Computed values

Pb4Sb2O (I4/mmm, no. 139); r²SCAN; mean density of states in a window of roughly ±0.2 eV centred on EF 0.081 states/eV per atom
HfAlS (P4/nmm), on the lattice of HfGaS; r²SCAN-L; mean density of states in a window of roughly ±0.2 eV centred on EF 0.329 states/eV per atom
LaCuNiGe2 (I-4m2); r²SCAN; mean density of states in a window of roughly ±0.2 eV centred on EF 0.436 states/eV per atom; direction-averaged ωp 5.081 eV; in-plane Drude plasma frequency 4.608 eV; intraband plasma energy for polarisation parallel to the c axis 5.915 eV; ρ0λ averaged over transport directions 12.71 10⁻¹⁶ Ω m²; resistivity–mean free path product in the basal plane 15.02 10⁻¹⁶ Ω m²
trigonal BaSi2 (P-3m1, no. 164), -1.2% [0001] uniaxial strain; HSE; mean density of states in a window of roughly ±0.2 eV centred on EF 0.213 states/eV per atom; average electron speed at the Fermi level 6.102 10⁵ m/s; strain energy Es 0.936 meV per atom; stress along the uniaxial loading direction (positive for tension) -0.963 GPa
WVZr (Imma, no. 74); DFT-LDA; mean density of states in a window of roughly ±0.2 eV centred on EF 1.190 states/eV per atom
Pd2LaMgLi (I-4m2, no. 119), +0.8% [100] uniaxial strain; OFR2; mean density of states in a window of roughly ±0.2 eV centred on EF 0.480 states/eV per atom; strain energy Es 0.117 meV per atom; stress along the uniaxial loading direction (positive for tension) 0.458 GPa
InCu2Mg3 (P4/mmm, no. 123), (001) in-plane biaxial strain of -1.5%; PBEsol+SOC; mean density of states in a window of roughly ±0.2 eV centred on EF 0.293 states/eV per atom
Ta (Im-3m, no. 229), +2.4% [111] uniaxial strain; r²SCAN; mean density of states in a window of roughly ±0.2 eV centred on EF 1.316 states/eV per atom; average electron speed at the Fermi level 5.950 10⁵ m/s; direction-averaged ωp 8.751 eV; in-plane Drude plasma frequency 8.745 eV; intraband plasma energy for polarisation parallel to the c axis 8.763 eV; ρ0λ averaged over transport directions 4.359 10⁻¹⁶ Ω m² [lab value: unstrained Ta (Im-3m): plasma energy = 6.2 eV, plasma energy = 7.2 eV (295 K, Drude fit)]
ScY2Mg3 (P4/mmm, no. 123); GGA-PBEsol; mean density of states in a window of roughly ±0.2 eV centred on EF 1.290 states/eV per atom; Voigt–Reuss–Hill shear modulus 22.47 GPa; Young's modulus (Voigt–Reuss–Hill average) 57.90 GPa; C11 56.21 GPa; C12 40.11 GPa; C13 40.44 GPa
NbTiSiC (P-6m2, no. 187); MS2; mean density of states in a window of roughly ±0.2 eV centred on EF 0.517 states/eV per atom
Nb4B2SnP (P-6m2, no. 187); rSCAN; mean density of states in a window of roughly ±0.2 eV centred on EF 0.371 states/eV per atom
SnCo4Ag (F-43m, no. 216); optB86b-vdW; mean density of states in a window of roughly ±0.2 eV centred on EF 1.488 states/eV per atom; spin polarisation near the Fermi level -70.05 %; maximum local spin moment 1.481 μB
full-Heusler AlCo2Mn, (001) in-plane biaxial strain of -0.8%; r²SCAN; mean density of states in a window of roughly ±0.2 eV centred on EF 0.556 states/eV per atom; average electron speed at the Fermi level 1.874 10⁵ m/s; spin polarisation near the Fermi level 34.24 %; maximum local spin moment 2.902 μB; strain energy Es 1.194 meV per atom; average of the two in-plane principal stresses (tension taken as positive) -2.213 GPa
RhPt (Pmmn, no. 59); WC; mean density of states in a window of roughly ±0.2 eV centred on EF 1.689 states/eV per atom
NiCo4Fe (P3m1, no. 156); TASK; mean density of states in a window of roughly ±0.2 eV centred on EF 0.735 states/eV per atom; spin polarisation near the Fermi level -67.67 %; maximum local spin moment 2.867 μB
WHf (Fd-3m, no. 227); HSE; mean density of states in a window of roughly ±0.2 eV centred on EF 0.799 states/eV per atom; average electron speed at the Fermi level 6.492 10⁵ m/s
Sn2GeSi5 (P3m1, no. 156), +1.6% equibiaxial strain in (0001), other strain components zero; OFR2; mean density of states in a window of roughly ±0.2 eV centred on EF 0.059 states/eV per atom; strain energy Es 5.659 meV per atom; average of the two in-plane principal stresses (tension taken as positive) 2.643 GPa
In5P2Bi3 (I-4m2, no. 119); GGA-PBEsol; mean density of states in a window of roughly ±0.2 eV centred on EF 0.073 states/eV per atom
GaCr2B (P6_3/mmc, no. 194); HSE; mean density of states in a window of roughly ±0.2 eV centred on EF 0.307 states/eV per atom; Voigt–Reuss–Hill shear modulus 121.9 GPa; Young's modulus (Voigt–Reuss–Hill average) 304.4 GPa; C11 318.7 GPa; C12 134.2 GPa; C13 148.3 GPa
IrTi (Cmcm, no. 63), with the lattice vectors of VIr; AM05; mean density of states in a window of roughly ±0.2 eV centred on EF 0.835 states/eV per atom
Pt5Au (P4/mmm), -1.2% biaxial strain in the (001) plane; optB88-vdW; mean density of states in a window of roughly ±0.2 eV centred on EF 1.510 states/eV per atom; average of the two in-plane principal stresses (tension taken as positive) -2.245 GPa
GaInAsSb (R3m, no. 160); r²SCAN+D3(BJ); mean density of states in a window of roughly ±0.2 eV centred on EF 0.071 states/eV per atom
CoZrMg (Cmcm, no. 63), P = 3 GPa; vdW-DF3-opt1; mean density of states in a window of roughly ±0.2 eV centred on EF 0.675 states/eV per atom
CdTi4C2P (P-6m2, no. 187), with the lattice vectors of Ti4InC2P; HSE; mean density of states in a window of roughly ±0.2 eV centred on EF 0.425 states/eV per atom
SnSTe (P6_3mc, no. 186), +2% [1-100] uniaxial strain; mBEEF; mean density of states in a window of roughly ±0.2 eV centred on EF 0.177 states/eV per atom
V2Ti4CN (P-3m1, no. 164); r²SCAN; mean density of states in a window of roughly ±0.2 eV centred on EF 1.055 states/eV per atom
NiLaC2 (Amm2, no. 38); revTPSS; mean density of states in a window of roughly ±0.2 eV centred on EF 0.513 states/eV per atom; average electron speed at the Fermi level 2.960 10⁵ m/s
Ta2TiN (P4/nmm, no. 129), with the lattice vectors of TiV2N; DFT-LDA; mean density of states in a window of roughly ±0.2 eV centred on EF 0.523 states/eV per atom
Ni3Sn-type Al3La; GGA-PBEsol (remark: doubtful); mean density of states in a window of roughly ±0.2 eV centred on EF 0.324 states/eV per atom
Pt2MgSrSi2 (P-3m1, no. 164); r²SCAN; mean density of states in a window of roughly ±0.2 eV centred on EF 0.341 states/eV per atom; direction-averaged ωp 5.649 eV; in-plane Drude plasma frequency 6.822 eV; intraband plasma energy for polarisation parallel to the c axis 1.629 eV; ρ0λ averaged over transport directions 13.51 10⁻¹⁶ Ω m²; resistivity–mean free path product in the basal plane 9.453 10⁻¹⁶ Ω m²
Ag2SiSn (P4/mmm, no. 123); HISS; mean density of states in a window of roughly ±0.2 eV centred on EF 0.296 states/eV per atom
Sc6Mg2N (Fm-3m, no. 225); HSE; mean density of states in a window of roughly ±0.2 eV centred on EF 0.496 states/eV per atom